{"formula": "LaLuAl2O6", "sg": "P4/mmm, tetragonal", "xc": "SevenNet-0 (machine-learned potential)", "lowest optical phonon at the zone centre (negative if imaginary) [cm⁻¹]": -112.0}
{"formula": "stannous oxide (SnO)", "sg": "Cmc21, orthorhombic", "case": "at 0.5 GPa", "xc": "PET-OMat-S+D3(BJ) (machine-learned potential)", "volume [Å³ per atom]": 17, "experimental value": "SnO (Cmc21) at ambient pressure: volume 19.88 Å³/atom (diffraction)"}
{"formula": "SnZrO3", "sg": "R3m, rhombohedral", "case": "-0.5% biaxial strain in the (0001) plane", "xc": "DFT-r2SCAN", "remark": "without LO-TO splitting", "highest zone-center phonon frequency [cm⁻¹]": 597}
{"formula": "BN", "sg": "P63/mmc", "case": "+0.5% biaxial strain in the (0001) plane", "xc": "rVV10", "lattice constant a [Å]": 2.528, "density [g/cm³]": 2.223, "mean distance to the nearest neighbour [Å]": 1.460, "shortest distance from B to its first shell of neighbours [Å]": 1.460, "longest distance from B to its first shell of neighbours [Å]": 1.460, "strain normal to the (0001) plane [%]": 0.086, "experimental value": "unstrained BN (graphite-like, P63/mmc): density 2.25 g/cm³ (crystal specific gravity); unstrained BN (hexagonal (h-BN), P63/mmc): a = 2.5, c = 6.6 Å"}